RPBE gives beta-Ti3Au (Pm-3n, #223) a magnetic moment of 0.00 μB/atom.

BLYP predicts that witherite (BaCO3) (Pnma) has a unit-cell parameter a of 6.705 angstrom, a cell parameter along the b axis of 5.408 angstrom and a length of lattice vector c of 9.052 angstrom. Experimentally, it has a = 6.428, b = 5.313, c = 8.896 Å (diffraction, on the paper's own axes).

PBE0 predicts that α-TeO2 (r²SCAN-relaxed geometry) has a computed min. direct gap of 4.94 eV. Experimentally, it has a smallest direct gap of 3.79 eV (alpha-TeO2 (paratellurite), powder, diffuse reflectance spectroscopy).

r2SCAN0 predicts that vacancy-ordered double perovskite Rb2SnBr6 (Fm-3m) has an enthalpy of formation of -1.44 eV/atom.

optB88-vdW predicts that ceria (CeO2) (Fm-3m, #225) has an atomic volume of 13.6 Å^3/atom. When it is measured, the volume is 13.18 Å³/atom (298 K, diffraction).

PBE+D3 predicts that L12 YPt3 has an atomic volume of 16.9 Å^3/atom. Measurements on it find a volume of 16.84 Å³/atom (diffraction).

PBE0 predicts that orthorhombic CsSmCdSe3 (Cmcm, #63) (at the r2SCAN+rVV10 geometry) (remark: 4f levels left out) has a computed min. direct gap of 3.70 eV. In experiments on it, the band gap is 2.47 eV (single crystal, (010) face).

GGA-PBE predicts that monoclinic ICl (P21/c, #14) (remark: it relaxed far from the starting structure) has an enthalpy of formation of -0.19 eV/atom. In experiments on it, the formation enthalpy is -8.4 kcal/mol (298 K).

SCAN gives chalcopyrite AgInTe2 an enthalpy of formation of -0.31 eV/atom. In experiments on it, the formation enthalpy is -115 kJ/mol (at 298 K, by electromotive force measurements).

B3LYP predicts that rock-salt LiCl (Fm-3m, #225) has a C33 of 46.7 GPa, a C44 of 26.1 GPa and a C66 of 26.1 GPa. Measurements on LiCl (Fm-3m) find a C44 of 24.95 GPa (B1, single crystal, 298 K, adiabatic).

GGA-PBE predicts that Nowotny–Juza LiCdP has an atomic volume of 19.1 Å^3/atom.

PBE0 predicts that orthorhombic YF3 has an atomic volume of 12.2 Å^3/atom. As measured, it has a volume of 11.95 Å³/atom (diffraction).

r2SCANh gives tetragonal LaC2 an enthalpy of formation of -0.33 eV/atom. As measured, LaC2 (I4/mmm) has a formation enthalpy of -17 kcal/mol, or -0.246 eV/atom (298 K).

r²SCAN predicts that cubic perovskite TlMnCl3 (remark: in its own antiferromagnetic order) has a magnetic moment of 0.00 μB/atom.

rev-vdW-DF2 gives VCl3 (R-3) an atomic volume of 22.0 Å^3/atom. Experiment gives it a volume of 22.62 Å³/atom (diffraction).

SCAN predicts that cubic In2O3 has a G (polycrystalline average) of 68.6 GPa, a polycrystalline elastic modulus E of 181 GPa, an aggregate Poisson's ratio of 0.324, a C11 of 259 GPa, a C12 of 128 GPa and a C13 of 128 GPa. In the lab, In2O3 (phase not stated) shows a Young's modulus of 160.03 GPa (film, 298 K, crystallised by plasma bombardment at -800 V bias, on glass, 30 nm indentation depth, nanoindentation).